1. sodium triniobate [C2/c, No. 15]: DFT-r2SCAN atomic volume 12.2 Å³ per atom [lab value: NaNb3O8 (Pmmn): volume 14.05 Å³/atom (diffraction)]
2. silver sesquioxide [Fdd2, No. 43]: DFT-HSE06 atomic volume 12.7 Å³ per atom [lab value: volume 12.36 Å³/atom (diffraction)]
3. HfK<sub>2</sub>I<sub>6</sub> [R-3, No. 148]: vdW-DF atomic volume 45.3 Å³ per atom
4. ZnCdSeTe [I2<sub>1</sub>2<sub>1</sub>2<sub>1</sub>, No. 24], at 8 GPa: DFT-HSE06 atomic volume 25.5 Å³ per atom
5. WBaAs<sub>3</sub> [C2/m, No. 12], at 3 GPa: DFT-HSE06 atomic volume 26.9 Å³ per atom
6. MgGa2TiO6 [R3]: BEEF-vdW atomic volume 10.4 Å³ per atom
7. GaNi<sub>3</sub> [I4/mmm, No. 139]: DFT-PBEsol atomic volume 11.0 Å³ per atom
8. K2NaAgO2 [P-4m2]: r²SCAN+D3(BJ)-ATM atomic volume 16.4 Å³ per atom